Computed values

[r2SCAN] antifluorite Mg₂Sn (Fm-3m, cubic): a-axis length = 6.749 Å, mass density = 3.615 g cm⁻³, mean distance to the closest neighbouring atom = 2.922 Å [measured: a = 6.761 Å (cubic, powder, mechanically alloyed), density = 3.53 g/cm³ (298 K)]
[PBE] tetragonal CuMnAs: a-axis length = 3.680 Å, lattice parameter c = 6.439 Å, mass density = 7.366 g cm⁻³, mean distance to the closest neighbouring atom = 2.463 Å [measured: CuMnAs (P4/nmm): a = 3.82, c = 6.318 Å (film, X-ray diffraction)]
[SevenNet-l3i5 (machine-learned potential)] Ga2Ru (P4/mmm): atomic volume = 17.1 Å³ per atom
[HSE06] MoSSe, sheet: theoretical energy gap = 2.04 eV
[PET-MAD-S 1.6 (machine-learned potential)] HfTiWN₃ (P3m1, trigonal) (remark: doubtful: it relaxed to a cell whose proportions differ from the given one's by over 8%): formation enthalpy = -1.25 eV/atom
[PBE] Li2BiNbO6 (R3), +2% biaxial strain in the (10-10) plane, other dimensions held: mean distance to the closest neighbouring atom = 2.004 Å, minimum first-shell distance around Li = 2.014 Å, maximum distance from Li to its first-shell neighbors = 2.286 Å
[WC] Na₂GeO₃ (Cmc2₁, orthorhombic), (001) plane strained biaxially by +3%, remaining dimensions unchanged: electron effective mass = 0.42 mₑ
[PBE] CdZn₅SeTe₅ (P3m1, trigonal) (remark: doubtful: it includes the strain energy of another functional's geometry): formation enthalpy = -0.36 eV/atom
[PET-MAD-S 1.6 (machine-learned potential)] Pb3SSe2 (Immm): atomic volume = 28.6 Å³ per atom
[r2SCAN+D3(BJ)] ordered InSe₀.₂₅S₀.₇₅ (P1, triclinic), biaxially strained by -1.5% in the (001) plane: a-axis length = 5.955 Å, lattice parameter b = 5.964 Å, lattice parameter c = 6.153 Å, mass density = 5.489 g cm⁻³, mean distance to the closest neighbouring atom = 2.570 Å, minimum first-shell distance around Se = 2.660 Å
[PBE+D3(BJ)] ordered W₀.₅Mo₀.₅Se₁.₂₅Te₀.₇₅ (P3m1, trigonal), shear strain of +1.2% between the [11-20] and [1-100] directions (remark: doubtful: the gap is so narrow that the bands may be inverted): hole effective mass mh* harmonically averaged over directions = 1.188 mₑ
[MACE-MPA-0 (machine-learned potential)] PbSc₂B₂Se₇ (R32, rhombohedral): formation enthalpy = -0.63 eV/atom
[B3LYP] ordered Sn₀.₂Si₀.₈C (P3m1, trigonal), biaxially strained by +1.5% in the (11-20) plane: theoretical energy gap = 2.01 eV
[rVV10] CsCl-type PbSe: atomic volume = 27.2 Å³ per atom [measured: PbSe (Fm-3m): volume = 28.45 Å³/atom (120 K, diffraction)]
[PBE] MgY₂Te₄ (P-6m2, hexagonal): elastic constant C13 = 21.64 GPa, elastic constant C33 = 72.04 GPa, elastic constant C44 = 6.66 GPa, ν_VRH = 0.431
[PBE+D2] Nowotny–Juza LiMgAs: atomic volume = 19.2 Å³ per atom